Calculated properties

When the (1 0 0) facet of praseodymium rhodium silicide (PrRh2Si2) (space group #139) (6.1 Å slab) is calculated with PBEsol+U, the density of states within about 0.2 eV of the Fermi energy is 0.659 states/eV per atom, the spin polarization P close to the Fermi level is 7.23 % and the maximum spin magnetic moment on a single atom is 1.963 μ_B.
We ran LDA on a sheet of FeNiSe4 (space group C2/m) (1 layer) and found that its net spin moment is 0.25 Bohr magnetons per atom.
When a Te atom occupying a S lattice site in palladium silver sulfide (Pd2AgS3) (space group #164) (substituted fraction x = 1/18) is calculated with r²SCAN, the lattice parameter a is 7.087 angstrom, the lattice parameter c is 5.190 angstrom, the average bond length at the dopant site (4 nearest neighbors) is 2.664 angstrom and the change in cell volume per atom is 1.731 %.
When Hg3Zn12S3As2Se10 (space group #8) (near pair) is calculated with HSE (remark: doubtful: the run may have ended in a false, metastable or unconverged electronic or spin state), the theoretical widest band gap in the vicinity of the Fermi level is 0.653 eV.
We ran rVV10 on a neutral Cu interstitial in TaW3S5Se3 (space group #156) (36 atoms/cell) and found that its density of states within about 0.4 eV of the Fermi energy is 0.233 states/eV per atom.
We ran r²SCAN on the (1 0 0) facet of lead tin telluride (PbSn2Te3) (space group #71) (11.2 Å slab) and found that its EA is 4.26 eV.
We ran HSE on a Rh atom occupying a Ni lattice site in wolframite-type NiMoO4 (space group #13) (substituted fraction x = 1/4) (remark: not the ground state) and found that its theoretical widest band gap in the vicinity of the Fermi level is 1.526 eV, its theoretical HOMO-LUMO energy gap ΔEHL is 0.000 eV, its net spin magnetisation per cell is 5 μ_B and its maximum spin magnetic moment on a single atom is 1.722 μ_B. Experiment gives undoped NiMoO4 (P2/c) a band gap of 1.7 eV (polycrystal, 295 K, optical reflectance edge).
When the (0 0 1) facet of Ge2Si (space group #5) (hydrogen-terminated film, 12.1 Å thick) is calculated with HSE, the valence band maximum below the vacuum level is 5.41 eV.